Calculated properties

titanium nitride Ti4N3 in I4/mmm, no. 139; GFN1-xTB (tight binding); shear modulus (VRH average) 71.16 GPa; modulus of elasticity (Hill average) 192.0 GPa; second-order elastic constant C11 294.1 GPa; second-order elastic constant C12 174.6 GPa; second-order elastic constant C13 182.3 GPa; second-order elastic constant C33 251.6 GPa
intermetallic V5Ag7 in C2/m, no. 12; DFT-PBEsol; avg. NN distance at the Ag site (12 neighbors) 2.825 Å
intermetallic Co3AgAl4 in P3m1, no. 156, at the lattice parameters of Co3CuAl4; HSE12; calculated band-gap energy 0.00 eV
Sr2ZrIrO6 in C2/m; MACE-MPA-0 (machine-learned potential); formation energy from the elements -2.59 eV/atom
intermetallic PdAu3Sn6 in P3m1, no. 156; PBEsol+DMFT; maximum PM-phase persistent d-shell moment 0.015 Bohr magnetons; max. instantaneous d moment 0.702 Bohr magnetons; quasi-particle mass in units of the bare band mass 1.002
intermetallic Nb2Mn3Au in P6_3/mmc, no. 194; PET-OMat-S (machine-learned potential) (remark: without LO-TO splitting); maximum zone-center phonon frequency (no LO-TO splitting) 300 cm^-1
hafnium zirconium tin sulfide Hf2ZrSnS8 in P2/m, no. 10; HSE06+D3(BJ) (remark: doubtful: it includes the strain energy of another functional's geometry); energy relative to the P2 ordering -0.706 meV per atom
intermetallic MgLu3Rh3Cu2 in Amm2, no. 38, (001) in-plane biaxial strain of +0.8%; PET-OMat-S (machine-learned potential); strain energy per atom 1.003 meV per atom; direction-averaged in-plane stress σip (positive for tension) 1.068 GPa
Mg6TiO8 in Fm-3m; HSE06+BSE; binding energy E_bind of the lowest momentum-direct exciton 2.117 eV; lowest optically allowed excitonic transition energy 3.578 eV; optical absorption threshold at 10 per micron 3.474 eV; power reflection coefficient at 589 nm 8.777 %; refractive index at 589 nm 1.842
Sb2RuTiO6 in C2/m, no. 12; TPSS; electronic density of states near the Fermi level (within about 0.2 eV) 0.258 states/eV per atom
Sc2Ge3 in Immm; PET-MAD-S 1.6 (machine-learned potential) (remark: without LO-TO splitting); maximum zone-center phonon frequency (no LO-TO splitting) 284 cm^-1
potassium sodium strontium chloride KNaSr2Cl6 in R3, no. 146, (10-10) in-plane biaxial strain of -0.8%; DFT (r2SCAN); conduction-band effective mass 0.45 m_e
V5S4 in I4/m, +1% uniaxial strain along [001]; DFT-PBEsol; cell volume per atom 13.7 Å3/atom; vs experiment: unstrained V5S4 (I4/m): volume = 14.47 Å³/atom (diffraction)
Ba3ZnP2O in P4/mmm, no. 123; MS-B86bl; formation energy from the elements -1.27 eV/atom
Pr2Fe2O3Se2 in I4/mmm, no. 139, (001) in-plane biaxial strain of -1.5%; v2-sregTM; electronic density of states near the Fermi level (within about 0.2 eV) 0.790 states/eV per atom; spin polarization ratio near the Fermi energy 76.91 %; max. atomic spin moment ms 3.066 Bohr magnetons
AgAlO2 in Pna21, +1.5% uniaxial strain along [010]; DFT-PBEsol; cell volume per atom 12.7 Å3/atom; vs experiment: unstrained AgAlO2 (Pna21): volume = 12.73 Å³/atom (diffraction)